DFT results

LiOH, neutral hydrogen vacancy (VH) in a sheet, cell size N_atoms = 24 by HSE06@PBE (remark: doubtful) -> computed widest gap near the Fermi level 3.491 eV
InGa4AlN6 in Cm, No. 8 by HSEsol -> computed widest gap near the Fermi level 2.662 eV, computed gap between filled and empty levels 2.662 eV
HfZrTi2O8 in Pmm2, No. 25, neutral hafnium on the titanium site (HfTi) (site 2 of 2), cell size N_atoms = 24 by AM05 -> computed widest gap near the Fermi level 2.129 eV, computed gap between filled and empty levels 2.129 eV
pyrargyrite Ag3SbS3, arsenic substitutional on antimony (AsSb), 1 out of 6 by r²SCAN -> computed widest gap near the Fermi level 1.174 eV, computed gap between filled and empty levels 1.174 eV [measured: undoped Ag3SbS3 (pyrargyrite, R3c): band gap = 1.8 eV]
Ge3Si3N8 in R-3m, neutral Ge-on-Si antisite, 28-atom cell by HSE06@PBE -> computed widest gap near the Fermi level 3.744 eV, computed gap between filled and empty levels 3.744 eV
InAlPAs in P3m1, No. 156, neutral aluminum on the phosphorus site (AlP) (next to 3 Al and 1 In), cell size N_atoms = 36 by r²SCAN -> computed widest gap near the Fermi level 0.858 eV, computed gap between filled and empty levels 0.000 eV
Mo4S4Se3Te in Pm, Nb substituting for Mo (next to 5 S and 1 Se), 12.5% Nb by rev-vdW-DF2 -> computed widest gap near the Fermi level 0.498 eV, computed gap between filled and empty levels 0.000 eV
InAl3O6 in R3, No. 146 by PBE0@PBE -> computed widest gap near the Fermi level 6.193 eV, computed gap between filled and empty levels 6.193 eV
wurtzite MgTe in P63mc, Sb substituting for Te, 1 in 18 by PBE -> computed widest gap near the Fermi level 2.196 eV, computed gap between filled and empty levels 0.000 eV [measured: undoped MgTe (β, wurtzite, P63mc): band gap = 3.49 eV (direct)]
Sn3S5Se in P3m1, As substituting for S (site 5 of 5), 1 in 20 by PBE0 -> computed widest gap near the Fermi level 0.846 eV, computed gap between filled and empty levels 0.000 eV, net spin moment of the cell 1 μB, largest spin moment on one atom 0.273 μB
wurtzite GaP, carbon substitutional on phosphorus (CP), 1 out of 18 by PBEsol+D3(BJ) -> computed widest gap near the Fermi level 1.372 eV, computed gap between filled and empty levels 0.000 eV [measured: GaP (P63mc): band gap = 2.19 eV (nanostructure, film, 10 K, photoluminescence excitation)]
In2Ga2P3As in R3m, No. 160 by PBE0 -> computed widest gap near the Fermi level 1.686 eV, computed gap between filled and empty levels 1.686 eV